Simulation summary

LDA predicts that rhombohedral AlInNSb (space group R3m) (+2% biaxial strain in the (0001) plane, other dimensions held) has an average nearest-neighbor distance of 2.160 Å, a minimum distance from N to its nearest neighbors of 1.855 Å and a longest N–neighbour distance in the first coordination sphere of 1.855 Å.
PBE+D3(BJ) predicts that Li2Cd2NP (space group R3m) has a DOS near E_F (about ±0.2 eV) of 0.053 states/eV per atom.
PBEsol predicts that monoclinic Hf3WO8 (space group C2/m) has a ΔH_f of -3.05 eV atom⁻¹.
PBE+U predicts that Tb2Gd3Pt3 (space group P63/mcm) has a ΔH_f of -0.94 eV atom⁻¹.
r2SCAN predicts that hexagonal Pt4Ge3Si3 (space group P-6m2) has a DOS near E_F (about ±0.2 eV) of 0.319 states/eV per atom.
r2SCAN gives TaNbC2 (space group Fd-3m) a ΔH_f of -0.72 eV atom⁻¹.
PBE predicts that rock-salt LaAs (space group Fm-3m) (+1.5% uniaxial strain along [110], other dimensions held) (remark: doubtful) has a DOS near E_F (about ±0.2 eV) of 0.098 states/eV per atom.
SevenNet-l3i5 (machine-learned potential) predicts that cubic Li6AsO5Cl (space group F-43m) (+1.5% biaxial strain in the (001) plane) has a cell volume per atom of 12.1 Å³ per atom.
PBEsol predicts that monoclinic carborundum (space group Cm) (-0.8% uniaxial strain along [010]) has a DOS near E_F (about ±0.2 eV) of 0.222 states/eV per atom, an energy difference ΔE with respect to the unstrained lattice of 0.555 meV atom⁻¹ and a longitudinal stress in uniaxial tension (+) or compression (−) of -1.504 GPa.
PBEsol gives Sn2CdP2 (space group P4mm) (at 10 GPa) a cell volume per atom of 23.3 Å³ per atom.
Experimentally, YIr (Pm-3m) has a volume of 19.65 Å³/atom (diffraction). PBEsol predicts that B2 YIr (space group Pm-3m) has a cell volume per atom of 19.4 Å³ per atom.
Experiment gives InTe (I4/mcm) a band gap of 0.22 eV (polycrystal, optical absorption). HSEsol predicts that rhombohedral indium(II) telluride (space group R3m) has a calculated direct band gap of 0.751 eV.